Simulation summary

With DFT-PBE, we obtain for Cu$_{3}$Al$_{5}$ in Pm, monoclinic ((001) biaxial strain, ε = -3.6%) a computed bandgap of 0.0 eV.
Calculations on Cu$_{2}$CdSnO$_{4}$ in P$\bar{3}$m1, trigonal with HSEsol yield a computed bandgap of 0.0 eV.
With DFT (LDA), we obtain for Si6O in P-31m a computed bandgap of 0.0 eV.
With DFT-PBE, we obtain for InAlN2 in P3m1 (+1% biaxial strain in the (0001) plane, other dimensions held) a computed bandgap of 1.0 eV. In experiments on Al0.5In0.5N (alloy, wurtzite, P63mc), the optical gap is 2.56 eV (film, sputtered on sapphire, degenerate n-type 10^20-10^21 cm-3, Burstein-Moss shifted).
With HSE06@PBE, we obtain for C$_{3}$Si$_{3}$N$_{8}$ in Pm, monoclinic a computed bandgap of 3.8 eV.
With GW (G0W0 from PBE), we obtain for RbLaF$_{4}$ in R$\bar{3}$m, rhombohedral ((0001) biaxial strain, ε = +1.6%) (remark: doubtful) a computed bandgap of 13.7 eV.
Calculations on ScAl$_{3}$O$_{6}$ in P$\bar{3}$m1, trigonal ((0001) biaxial strain, ε = -1%) with GW (G0W0 from PBE) yield a computed bandgap of 6.7 eV.
With DFT-PBE, we obtain for CoPd2Ni in P4/mmm a computed bandgap of 0.0 eV.
With HSE06@PBE, we obtain for stephanite (Ag$_{5}$SbS$_{4}$) ((010) biaxial strain, ε = +2%) a computed bandgap of 1.3 eV. Measurements on unstrained Ag5SbS4 (stephanite, Cmc21) find a band gap of 1.62 eV (powder, diffuse reflectance spectroscopy).
Calculations on a sheet of W2ZrS3Se3 with HSE03 yield a computed bandgap of 0.6 eV.
Calculations on GeHf$_{2}$N$_{4}$ in Pm, monoclinic with HSE06@PBE yield a computed bandgap of 2.4 eV.
Calculations on LiH2N in I-4 with HSE06@PBE yield a computed bandgap of 5.0 eV.
Calculations on CaI$_{2}$ (calcium iodide) in Pnnm, orthorhombic with DFT-r2SCAN yield a computed bandgap of 4.0 eV. As measured, CaI2 (P-3m1) has a band gap of 6.0 eV.
With DFT (LDA), we obtain for CoAgAl in P3m1, trigonal ((0001) biaxial strain, ε = +2.4%) a computed bandgap of 0.0 eV.
With DFT-HSE06, we obtain for In4NP3 in R3m (-3% uniaxial strain along [1-100]) (remark: doubtful: the step to a band edge, which was taken from another method's bands, may not hold here) a computed bandgap of 0.0 eV.
With GLLB-SC, we obtain for SnSi5C6 in P3m1 (-1.2% biaxial strain in the (0001) plane) a computed bandgap of 1.7 eV.
Calculations on Bi$_{2}$Te$_{2}$S in R$\bar{3}$m, rhombohedral (+3.6% biaxial strain in (0001), no Poisson relaxation) with DFT-HSE06 yield a computed bandgap of 0.3 eV. Measurements on unstrained Bi2Te2S (R-3m) find a band gap of 0.22 eV (polycrystal, from the Seebeck coefficient against temperature).
Calculations on HfSn3S8 in R-3m (-1.5% uniaxial strain along [1-100]) with HSE06@PBE yield a computed bandgap of 1.5 eV.
With HSE06@PBE, we obtain for ordered Ga$_{0.75}$Al$_{0.25}$N in P3m1, trigonal ((10$\bar{1}$0) biaxial strain, ε = +2.4%) a computed bandgap of 3.2 eV. Experiment gives Ga0.75Al0.25N (alloy, P63mc) a band gap of 3.95 eV (film, 106 nm, 300 K, spectroscopic ellipsometry).
Calculations on FePtNi$_{6}$ in P4/mmm, tetragonal (+3% axial strain in the [110] direction) with optB88-vdW yield a computed bandgap of 0.0 eV.
With HSE06@PBE, we obtain for ordered Cd$_{0.5}$Hg$_{0.5}$S in P$\bar{4}$m2, tetragonal (under +4.5% shear between [110] and [001]) a computed bandgap of 1.1 eV.
Calculations on SnSi$_{6}$C$_{7}$ in R3m, rhombohedral (+1.5% axial strain in the [11$\bar{2}$0] direction) with GFN1-xTB (tight binding) yield a computed bandgap of 1.9 eV.
Calculations on 4H-silicon carbide (ε = -3% along [0001], all other strain components zero) with DFT-HSE06 yield a computed bandgap of 3.0 eV. Experimentally, unstrained SiC (4H, P63mc) has a band gap of 3.26 eV (300 K).
Calculations on ordered W$_{0.5}$Mo$_{0.5}$S$_{2}$ in R3m, rhombohedral (+1% axial strain in the [11$\bar{2}$0] direction) with vdW-DF-C09 yield a computed bandgap of 0.8 eV. Measurements on W0.5Mo0.5S2 (R3m) find a band gap of 2.2 eV (nanostructure, 1 layer, 295 K, scanning tunnelling spectroscopy).